DFT results

HgZnSTe (R3m, rhombohedral) | Stillinger-Weber (force field) | average volume per atom 27 A^3/atom
ZnMgO₂ (P4/mmm, tetragonal), +1% equibiaxial strain in (001) | GGA-PBE | a 3.071 Å | c-axis lattice parameter 4.252 Å | density 5.040 g/cm3 | ⟨d_NN⟩ 2.126 Å | minimum distance from Mg to its nearest neighbors 2.126 Å | distance from Mg to its farthest first-shell neighbor 2.171 Å
rock-salt indium monoantimonide (Fm3̄m, cubic) | GGA-PBEsol | average volume per atom 28 A^3/atom; vs experimental value: InSb (F-43m): volume = 34.12 Å³/atom (diffraction)
sinoite (disilicon dinitride oxide), 8 GPa | HSEsol | calculated energy gap 7.0 eV
calcite-type nitrate of soda, +0.75% equibiaxial strain in (0001) | GLLB-SC | calculated minimum direct band gap 5.832 eV
Na₂H₃CO₄F (P2₁/m, monoclinic), +1% equibiaxial strain in (010) | r²SCAN | distance from Na to its farthest first-shell neighbor 2.501 Å | out-of-plane strain ε_⊥ for the (010) orientation -0.479 %
Ba2ZnN2 (I4/mmm), -1% biaxial strain in the (100) plane | LDA (remark: doubtful: the gap is so narrow that the bands may be inverted) | directional harmonic mean hole mass ⟨1/m_h*⟩⁻¹ 0.615 mₑ
ZnSn₂CuO₄ (Imm2, orthorhombic), 3 GPa | r²SCAN+rVV10 | average volume per atom 15 A^3/atom
Zr₃CrN₄ (R3̄m, rhombohedral), at the lattice parameters of CrNb₃N₄ | GGA-PBE (remark: doubtful) | DOS within ~0.2 eV of E_F 0.256 states/eV per atom | largest on-site spin moment 2.031 μ_B
rutile germanium oxide (P4₂/mnm, tetragonal) | SevenNet-l3i5 (machine-learned potential) | energy relative to the P3221 phase 8.35 meV per atom
monoclinic hafnium dioxide, -1.5% equibiaxial strain in (100) | MACE-MPA-0 (machine-learned potential) | strain energy E_s 6.837 meV per atom | mean in-plane stress σ_∥ (positive = tensile) -6.364 GPa
cubic yttrium(III) oxide | r²SCAN | density 5.021 g/cm3 | ⟨d_NN⟩ 2.251 Å | a 10.61 Å | average Y-site bond length (6 nearest neighbors) 2.285 Å; vs experimental value: density = 5.01 g/cm³ (cubic, Mn2O3 type, X-ray cell dimensions), a = 10.604 Å (cubic, X-ray diffraction)